Simulation summary

| crystal | space group | case | method | remark | result | expt. |
|---|---|---|---|---|---|---|
| RbMgCuSe2 (rubidium magnesium copper selenide) | #13 | in the KMgCuSe2 lattice | DFT (r2SCAN) | - | calculated band gap 2.57 eV | - |
| ZnSe (zinc selenide) | - | at 2 GPa | MACE-MPA-0+D3(BJ) (machine-learned potential) | - | cell volume per atom 22.2 Å^3/atom | ZnSe (F-43m) at ambient pressure: volume 22.55 Å³/atom (diffraction) |
| Na4H2O2BrCl | #6 | uniaxial [010] strain of -2% | CAM-B3LYP | - | calculated band gap 7.61 eV | - |
| intermetallic PtAg5 | #187 | - | HSE12s | doubtful: it includes the strain energy of another functional's geometry | relative energy E_rel (reference: P-62m structure) 0.60 meV per atom | - |
| CdSeO4 | #31 | - | DFT (PBEsol) | - | formation energy from the elements -0.90 eV atom⁻¹ | CdSeO4 (phase not stated): formation enthalpy -633 kJ/mol (single crystal, 298 K) |
| TiFe2Si (titanium iron silicide) | #225 | - | DFT-LDA | - | lowest Γ-point phonon frequency excluding acoustic modes (imaginary reported as negative) 303.5 cm^-1 | - |
| InAlGa2As2Sb2 | #6 | - | DFT (r2SCAN) | - | harmonic mean of the directional hole effective masses 0.113 m₀; frequency of the highest optical mode at Γ in the computed cell 340.1 cm^-1; energy of mixing ΔE_mix (reference states: InGa3As2Sb2 and InAl3As2Sb2, both in space group Pm) 1.739 meV per atom | - |
| Cu2Pb3GeAs6 | P1 | - | MACE-MPA-0 (machine-learned potential) | - | formation energy from the elements 0.08 eV atom⁻¹ | - |